Benchmark for Al(NO3)3·6H2O (C2/c)

Volume
- calculated, HSE06: 9.91 Å³/atom
- calculated, r2SCAN+rVV10: 8.95 Å³/atom
- measured: 9.63 Å³/atom (diffraction)